According to MS2, AlNaGe in P4/nmm has an average volume per atom of 21.0 Å³/atom. When it is measured, the volume is 21.46 Å³/atom (diffraction).
At the BEEF-vdW level, perovskite KCuF3 in I4/mcm shows an average volume per atom of 14.9 Å³/atom. As measured, it has a volume of 13.49 Å³/atom (diffraction).
At the r²SCAN+D4 level, rock salt scandium mononitride in Fm$\bar{3}$m shows an average volume per atom of 11.3 Å³/atom. In experiments on it, the volume is 11.39 Å³/atom (diffraction).
At the vdW-DF2 level, NaCl-type thorium monosulfide shows an average volume per atom of 25.5 Å³/atom. When it is measured, the volume is 22.80 Å³/atom (diffraction).
At the DFT (LDA) level, CsErZnSe3 in Cmcm shows an average volume per atom of 27.4 Å³/atom. In the lab, CsErZnSe3 (Cmcm) shows a volume of 29.45 Å³/atom (153 K, diffraction).
According to DFT (LDA), YAlO3 in Pnma has an average volume per atom of 9.8 Å³/atom. In the lab, YAlO3 (P63/mmc) shows a volume of 12.34 Å³/atom (diffraction).
At the BLYP level, Ce15B8N25 in R-3c shows an average volume per atom of 13.3 Å³/atom. Measurements on Ce15B8N25 (R-3c) find a volume of 13.38 Å³/atom (diffraction).
According to DFT-PBE, C15 Co$_{2}$Nb has an average volume per atom of 12.7 Å³/atom. Measurements on it find a volume of 12.95 Å³/atom (diffraction).
According to DFT-PBEsol, orthorhombic LuFeO3 in Pnma has an average volume per atom of 10.7 Å³/atom. In experiments on it, the volume is 10.94 Å³/atom (diffraction).
At the AM05 level, tantalum tetrachloride in C2/m (remark: it relaxed far from the starting structure) shows an average volume per atom of 56.6 Å³/atom. In the lab, it shows a volume of 24.57 Å³/atom (diffraction).
At the MACE-MPA-0 (a learned potential that was trained on PBE), at its own relaxed structure and not DFT's level, zinc selenite in Pbca shows an average volume per atom of 14.3 Å³/atom. When it is measured, the volume is 13.40 Å³/atom (diffraction).
According to DFT-r2SCAN, K in Im-3m has an average volume per atom of 76.4 Å³/atom. When it is measured, the volume is 71.77 Å³/atom (66 K, diffraction).
According to rev-vdW-DF2, delafossite CrPdO$_{2}$ has an average volume per atom of 11.1 Å³/atom.
At the r²SCANh level, zinc-blende AlP in F-43m shows an average volume per atom of 20.5 Å³/atom.
According to r²SCAN-L, Ni4B3 in Pnma has an average volume per atom of 8.4 Å³/atom. Experiment gives it a volume of 8.36 Å³/atom (diffraction).
At the BLYP level, ZnYCsSe$_{3}$ in Cmcm shows an average volume per atom of 33.5 Å³/atom. When it is measured, the volume is 29.82 Å³/atom (153 K, diffraction).
According to DFT-HSE06, potassium chromate(VI) in Pnma has an average volume per atom of 17.2 Å³/atom. When K2CrO4 (Pnma) is measured, the volume is 16.84 Å³/atom (diffraction).
At the LAK level, orthorhombic Sb2Se3 in Pnma shows an average volume per atom of 32.0 Å³/atom. When it is measured, the volume is 27.09 Å³/atom (diffraction).
According to revPBE+D3, rock salt holmium mononitride has an average volume per atom of 14.1 Å³/atom. Measurements on HoN (Fm-3m) find a volume of 14.44 Å³/atom (diffraction).
According to AM05, Cu$_{3}$MgO$_{6}$H$_{6}$Cl$_{2}$ in P$\bar{3}$m1 has an average volume per atom of 10.8 Å³/atom. Experiment gives it a volume of 10.88 Å³/atom (293 K, diffraction).
According to DFT-r2SCAN, rutile stannic oxide has an average volume per atom of 12.1 Å³/atom. When it is measured, the volume is 11.92 Å³/atom (diffraction).
At the MS2 level, RbC8 in Fddd shows an average volume per atom of 13.4 Å³/atom.
At the r²SCAN+D4 level, orthorhombic Fe$_{2}$CuS$_{3}$ shows an average volume per atom of 18.1 Å³/atom. Experimentally, it has a volume of 18.58 Å³/atom (diffraction).
At the r²SCAN+D4 level, cubic Laves phase Ir$_{2}$Lu shows an average volume per atom of 17.2 Å³/atom. In experiments on it, the volume is 17.30 Å³/atom (diffraction).